Calculated properties

formula	space group	case	method	remark	result	expt.
MgSn4ZnO6	Cm	sheet, 1 layer	DFT-LDA	doubtful	electron affinity 2.99 eV	-
SrZn3	C2/m	(100) surface, 10.6 Å film	r2SCAN+rVV10	-	calculated band gap 0.00 eV	-
In2Ti6O	P-3m1, #164	(10-10) surface, 20.3 Å film	HSE06 hybrid DFT	-	calculated band gap 0.00 eV	-
InPtMg	I4mm, #107	(1 0 0) surface, 13.9 Å film	optB88-vdW	-	density of states within about 0.2 eV of the Fermi level 0.271 states/eV per atom	-
AgCuUSr2S5	Cm, #8	-	MACE-MPA-0 (machine-learned potential)	-	energy of formation -1.33 eV/atom	-
Ta2SrO6	P-31m, #162	(11-20) surface, 10.6 Å film	TM	-	calculated smallest direct gap 4.249 eV	bulk Ta2SrO6 (orthorhombic, Pnma): band gap = 4.4 eV
FeC6Sn2N6	P-3, #147	2D sheet, 2 layers	rev-vdW-DF2+U	-	ionization energy 5.81 eV	-
SnIn2ZnSb4	I-42m, #121	(1 0 0) surface, 9.6 Å film	r2SCAN meta-GGA	-	electron affinity 4.55 eV	-
Mg3Ga2GeO8	Cm	neutral O vacancy (site 4 of 8), 28-atom cell, from the pure elements	HSE06 hybrid DFT	doubtful: it includes the strain energy of another functional's geometry	defect formation energy 5.86 eV	-
marcasite-type Bi2Pt	-	(0 1 0) surface, 10.2 Å film	DFT (PBEsol)	-	work function 4.18 eV	-
AuYSrSe3	-	(010)-oriented slab, about 8 Å thick (on the ordered crystal's own axes), with Te for the outermost Se	r2SCAN meta-GGA	-	electron affinity 3.89 eV	-
Zr2Mn2AgLiS8	Imm2, #44	-	DFT (PBEsol)	not the ground state	energy of formation -1.02 eV/atom	-
Ni5Ge	Cmmm, #65	(0 1 0) surface, 20.7 Å film	DFT (PBEsol)	-	net moment 0.16 μB/atom	-
VAlO4	Cmcm, #63	(1 1 0) surface, 13.6 Å film	r2SCAN meta-GGA	-	mean distance to the nearest neighbour 1.717 Å; distance between the film's outermost nuclei 11.04 Å; shortest distance between two atoms 1.654 Å	-
MgZrF6	Fm-3m	Bi substituting for Zr, 1 in 4	AM05	doubtful: it includes the strain energy of another functional's geometry	substitution energy 9.12 eV	-
Al5CuNi3Co	P4mm, #99	neutral Ni-on-Cu antisite, 40-atom cell	r2SCAN+rVV10	-	density of states within about 0.4 eV of the Fermi level 0.368 states/eV per atom; spin polarisation near the Fermi level 1.72 %; net spin moment of the cell 2.78 μB; largest spin moment on one atom 0.794 μB	-
post-perovskite MgGeO3	Cmcm	-	LDA+U	-	calculated widest gap near the Fermi level 3.058 eV; calculated gap between filled and empty levels 3.058 eV	MgGeO3 (Pbca): optical gap = 5.68 eV (polycrystal, 295 K, diffuse reflectance)
SrAl3Si	I4mm	Ge substituting for Si, 1 in 5	DFT (PBEsol)	-	substitution energy -0.18 eV	-
Ga6N3P2As	C222, #21	Se dopant on a P site, 1 in 4	AM05	doubtful: it includes the strain energy of another functional's geometry	substitution energy 0.58 eV	-
Ag8Au	I4/mmm, #139	-	DFT-LDA	doubtful: it includes the strain energy of another functional's geometry	energy of formation 0.01 eV/atom	-
AuKRbP	Ama2, #40	-	LC-ωPBE	-	calculated widest gap near the Fermi level 5.444 eV; calculated gap between filled and empty levels 5.444 eV	-
BiMnCaSrO6	Cm, #8	-	HSE06 hybrid DFT	-	net moment 0.36 μB/atom	-
Sn4ZnRu	I4/mcm, #140	neutral Zn-on-Ru antisite, 24-atom cell, from the pure elements	PET-OMAD-S (machine-learned potential)	-	defect formation energy 2.10 eV	-
NiLa2Sb	Pnma, #62	(0 1 0) surface, 11.2 Å film	SevenNet-0 (machine-learned potential)	-	surface energy 0.73 J/m2	-